First-principles data

At the PBEsol level, Bi2WO6 [Pca21] shows a lattice parameter a of 5.459 angstrom, a lattice constant b of 16.534 angstrom and a cell parameter along the c axis of 5.464 angstrom. Experiment gives it a = 5.434, b = 16.426, c = 5.456 Å (powder XRD, on the paper's own axes).
According to r²SCAN+D3, corundum-type Co4Nb2O9 (remark: D3 may have made this false) has an E_form of -1.96 eV per atom.